First-principles data

According to AM05, hexagonal Sc2MgC2 (No. 187) (-0.5% (0001) biaxial strain) has a volume of 15.3 Å³/atom. According to PBE+U, BaSrFeF6 (Aea2) has a volume of 17.2 Å³/atom. At the GGA-PBE level, YGaAl4N6 (P3m1) shows a volume of 12.0 Å³/atom. At the MACE-MPA-0 (machine-learned potential) level, orthorhombic NaBSe2 (No. 38) shows a volume of 25.4 Å³/atom. According to r²SCAN, monoclinic ZnHgS2 (No. 8) (-0.8% (001) biaxial strain) has a volume of 22.4 Å³/atom. At the GGA-PBE level, L10 RhTi (+3.6% (001) biaxial strain) shows a volume of 15.2 Å³/atom. When unstrained RhTi (P4/mmm) is measured, the volume is 14.60 Å³/atom (diffraction). According to LAK, trigonal lithium indium telluride (LiInTe2) (No. 156) (+2.25% (0001) biaxial strain) has a volume of 35.9 Å³/atom. At the GGA-PBEsol level, monoclinic Ga2NAs (No. 8) (-1% (001) biaxial strain) shows a volume of 16.3 Å³/atom. At the GGA-PBE level, orthorhombic MgCaAsBr (No. 25) (pressurized to 2 GPa) shows a volume of 24.5 Å³/atom. At the LAK level, delta-SnAu (No. 194) shows a volume of 25.0 Å³/atom. When SnAu (P63/mmc) is measured, the volume is 22.35 Å³/atom (diffraction). According to GGA-PBE, orthorhombic bismuth antimonate (BiSbO4) (No. 65) has a volume of 14.8 Å³/atom. Experimentally, BiSbO4 (C2/c) has a volume of 12.86 Å³/atom (293 K, diffraction). At the SCAN level, cubic perovskite cesium lead triiodide shows a volume of 50.5 Å³/atom. In experiments on CsPbI3 (Pnma), the volume is 44.39 Å³/atom (293 K, diffraction).